Simulation summary

[DFT (PBEsol)] tetragonal barium bismuth tantalate (BaBi₂Ta₂O₉) (space group I4/mmm): volume = 14 Å^3/atom; vs experimental value: volume = 14.09 Å³/atom (diffraction)
[PET-MAD-S 1.6 (machine-learned potential)] B2 ZnY (space group Pm3̄m): volume = 23 Å^3/atom; vs experimental value: volume = 22.90 Å³/atom (diffraction)